Calculated properties

compound, space group, system, functional, remark, result, experimental value
tetragonal Si1 Sn3, I4̄2d, "(110) face, d_slab = 11.2 Å", rev-vdW-DF2, -, density of electronic states g(E) within roughly 0.2 eV on either side of the Fermi level 0.385 states/eV per atom, -
tetragonal Ag1 Sr1 Zn2, P4/mmm, "(110) face, d_slab = 7.3 Å", DFT-r2SCAN, -, density of electronic states g(E) within roughly 0.2 eV on either side of the Fermi level 0.577 states/eV per atom, -
rhombohedral C1 Ga2 S1, R3m, -, PW91, doubtful, me* 0.32 m0, -
hcp Pd, P63/mmc, "(10-10) surface, 7.1 Å film", DFT-r2SCAN, -, density of electronic states g(E) within roughly 0.4 eV on either side of the Fermi level 1.671 states/eV per atom, -
Zr2GeSiO8, Cmm2, "neutral O vacancy (site 3 of 4), 24-atom cell", DFT-PBE, -, average nearest-neighbor outward relaxation at the defect site -0.085 Å; greatest distance moved by any host atom 0.746 Å, -
ScSbSe2Te, R3m, "sheet, 2 layers", PBE+D3(BJ), -, mean nearest-neighbour (NN) spacing 2.764 Å; thickness d from the bottommost to the topmost atom 16.40 Å; average layer-to-layer distance 9.614 Å, -
cubic SrF₂, Fm3̄m, -, DFT-r2SCAN, -, mean atomic volume 16.2 Å3/atom, volume 16.26 Å³/atom (diffraction)
monoclinic Cu3 In2 O6 Sc1, C2/m, "(010) face, d_slab = 4.9 Å", DFT-PBE, -, IP 4.52 eV, -
N1 Sc1, -, "slab model of the (001) surface, ca. 11 Å thick, outermost scandium exchanged for yttrium", DFT-PBE, -, conduction band minimum below the vacuum level 2.22 eV, -
YAl4N5, C2/m, -, DFT-PBEsol, -, ΔEf -1.34 eV atom⁻¹, -
rhombohedral Ga1 In1 N2, R3m, "neutral V_Ga defect, cell size N_atoms = 28", DFT (LDA), "doubtful: the moment doesn't fit the electron count, so bands are partly filled on this k-mesh", net μ_spin per cell 2.873 μ_B; maximum atom-resolved spin moment 0.435 μ_B, -
orthorhombic Cd1 Mg2 O4 Zn1, Amm2, -, DFT-PBEsol, -, εs 7.5, -
orthorhombic Ge1 O4 Si1, C222₁, "(110) face, d_slab = 10.2 Å", HSE06@PBE, -, IP 9.71 eV, -
monoclinic Al2 P1 Sb1, Cm, -, MACE-MPA-0+D3(BJ) (machine-learned potential), -, ΔEf -0.29 eV atom⁻¹, -
monoclinic C2 Si1 Ti1, Cm, "N_C defect (site 8 of 8), 1/24 substitution", DFT-PBE, -, net μ_spin per cell 1 μ_B; maximum atom-resolved spin moment 0.071 μ_B, -
t-ZrO₂, -, "neutral Liᵢ defect, cell size N_atoms = 24", r2SCAN+rVV10, -, maximum atom-resolved spin moment 0.082 μ_B, -
orthorhombic Au1 Cd2 Cu1 Pb2, F222, "(110) face, d_slab = 9.5 Å", DFT-PBE, -, surface energy 0.44 J m⁻², -
stishovite (SiO₂), P4₂/mnm, "(001) face, d_slab = 8.1 Å", SevenNet-l3i5 (machine-learned potential), -, surface energy 2.42 J m⁻², "SiO2 (amorphous): mean surface energy 0.26 J/m² (296 K, total surface energy (enthalpy), heat of solution)"
rhombohedral Ga1 In1 O3, R3c, -, PBE+D3(BJ), -, theoretical largest energy gap near the Fermi level 1.475 eV; theoretical electronic gap between occupied and empty levels 1.475 eV, "Ga1 In1 O3 (β-Ga2O3 type, C2/m): band gap 3.3 eV (approximate)"
trigonal Mo1 N2 V1, P3̄m1, -, DFT-PBEsol, -, density of electronic states g(E) within roughly 0.2 eV on either side of the Fermi level 0.465 states/eV per atom; Fermi velocity averaged over the Fermi surface 5.011 10⁵ m/s, -
trigonal Ag1 W2, P3̄m1, "(112̄0) face, d_slab = 6.9 Å", EAM (force field), -, surface energy 1.75 J m⁻², -
monoclinic I8 Pb3 Sn1, P2/m, "ultrathin sheet, layer count 1", PBE+D3, -, conduction band minimum below the vacuum level 3.81 eV, -
tetragonal C2 Hf3 N1, I4/mmm, "(001) face, d_slab = 6.9 Å", DFT-PBEsol, -, work function Φ 3.44 eV, -
beta-Sn₃N₄, -, "(0001) face, d_slab = 8.7 Å", DFT-PBE, -, surface energy 1.53 J m⁻², -
monoclinic Mo1 O4 W1, Cm, -, PBE+D3(BJ), -, bulk modulus B 105 GPa, -
orthorhombic Mo3 Nb1 Ta1 Ti1, Cmm2, "(010) face, d_slab = 6.8 Å", DFT (LDA), -, density of electronic states g(E) within roughly 0.2 eV on either side of the Fermi level 1.188 states/eV per atom, -
B20 NiSi, P213, "In substituting for Si, 25% In", DFT (LDA), -, density of electronic states g(E) within roughly 0.4 eV on either side of the Fermi level 0.392 states/eV per atom, -
TaNbC2, P-6m2, -, PET-OMat-S (machine-learned potential), -, single-crystal elastic constant C44 59.73 GPa; Voigt-Reuss-Hill Poisson ratio ν_VRH 0.328, -
orthorhombic Al1 Sb1, Cmc2₁, "neutral V_Sb defect, 32-atom supercell at +0.5% (112̄0) epitaxial strain", DFT-PBEsol, -, average nearest-neighbor outward relaxation at the defect site -0.233 Å; greatest distance moved by any host atom 0.986 Å, -
monoclinic Ge1 Hf1 N8 Si2 Zr2, Pm, -, PET-OMat-S+D3(BJ) (machine-learned potential), -, mean atomic volume 13.9 Å3/atom, -
white tin (Sn), -, "(100) face, d_slab = 14.8 Å", PET-OMat-S (machine-learned potential), -, surface energy 0.37 J m⁻², Sn (I41/amd): mean surface energy 0.68 J/m² (at the melting point)
2H-WSe₂, -, "Bi_W defect, 1/8 substitution", r2SCAN+rVV10, doubtful, net μ_spin per cell 0.286 μ_B; maximum atom-resolved spin moment 0.062 μ_B, -